* LaScS3 (space group Pnma): r2SCAN V/N 22.9 Å3/atom
* AgZn2GaS4 (space group I-4): r²SCAN+rVV10 V/N 20.2 Å3/atom
* Cd2MoO4(SeO3) (space group P21): r2SCAN V/N 15.9 Å3/atom
* ScInSn (space group Cmcm): r2SCAN V/N 23.2 Å3/atom
* cristobalite-type GeO2 (space group P41212): r2SCAN V/N 14.7 Å3/atom [experiment: GeO2 (P42/mnm): volume = 9.22 Å³/atom (diffraction)]
* Mn5O8 (space group C2/m): r²SCAN+rVV10 V/N 10.2 Å3/atom [experiment: volume = 10.42 Å³/atom (diffraction)]
* Sc2RuZn3 (space group P63/mmc): r2SCAN V/N 16.2 Å3/atom
* NiHfBr6 (space group P-31c): r²SCAN+U V/N 30.4 Å3/atom